Simulation summary

hybrid DFT (HSE06) run on Mn2Co4AlSn [R-3m, No. 166] (remark: doubtful) finished: enthalpy of formation = -0.26 eV atom⁻¹
DFT-PBEsol run on Li3NbS2Se2 [Cc, No. 9] (remark: doubtful: a label or description may not fit the structure that was computed) finished: total energy with respect to the Cmm2-ordered phase = 0.723 meV/atom
DFT-PBEsol run on La2Pd4As3Sb [P-4m2] finished: enthalpy of formation = -0.93 eV atom⁻¹
r²SCAN+D3(BJ) run on C20H10N2 [P-1, No. 2], pressure: 6 GPa finished: a = 3.429 Å, cell length b = 11.76 Å, unit cell dimension c = 12.85 Å, crystallographic density D_x = 1.795 g cm⁻³, mean distance to the closest neighbouring atom = 1.166 Å, minimum distance from H to its nearest neighbors = 1.073 Å [measured: C20H10N2 (P-1): a = 3.79, b = 12.861, c = 13.503 Å (100 K, X-ray diffraction, on the paper's own axes)]
r²SCAN+SOC run on Pt2In3 [P-3m1, No. 164] finished: V/N = 20.1 Å³ per atom
GAM run on ZrFeRu4 [F-43m] finished: total magnetic moment per atom = 0.95 μ_B/atom
MACE-MPA-0 (machine-learned potential) run on MgInCoCl6 [P312, No. 149] finished: shear modulus (VRH average) = 10.86 GPa, Young's modulus E in the Hill approximation = 27.12 GPa, elastic stiffness c11 = 45.82 GPa, elastic stiffness c12 = 17.19 GPa, elastic stiffness c13 = 6.85 GPa, elastic stiffness c33 = 22.48 GPa
PET-OMat-S (machine-learned potential) run on Zr2W3Cr [R-3m] finished: incompressibility = 196 GPa
PBEsol+DMFT run on Ca2FeRu3Si2P2 [Ima2, No. 46] finished: largest paramagnetic-state d-shell local moment at long times = 0.354 Bohr magnetons, highest instantaneous on-site magnetic moment of the d electrons = 1.705 Bohr magnetons, mass enhancement m*/m = 1.217
DFT (r2SCAN) run on Hf6CN2 [P-31m, No. 162], biaxial ε_∥ = -1.5%, (10-10) plane finished: V/N = 15.4 Å³ per atom
DFT-PBEsol run on Zn8S6TeSe [Pm, No. 6] finished: V/N = 20.6 Å³ per atom
DFT (r2SCAN) run on CrV2WN4 [P-6m2], +1.5% uniaxial strain along [0001] finished: ⟨ε_⊥⟩ = -0.299 %
hybrid DFT (HSE06) run on FrKAlAgCl6 [F-43m, No. 216] finished: calculated bandgap = 3.82 eV
DFT-PBEsol run on NbRu7 [Fm-3m] (remark: doubtful) finished: DOS within ~0.2 eV of E_F = 0.921 states/eV per atom
hybrid DFT (HSE06) run on Nb3Cr2Mo4 [P-3m1, No. 164], lattice fixed to that of Nb3W2Mo4 (remark: doubtful) finished: DOS within ~0.2 eV of E_F = 0.593 states/eV per atom
r²SCAN+SOC run on Cs2NaZnF6 [Fm-3m], +0.5% biaxial strain in the (111) plane finished: elastic strain energy = 0.219 meV/atom, half-trace of the in-plane stress tensor (compression negative) = 0.401 GPa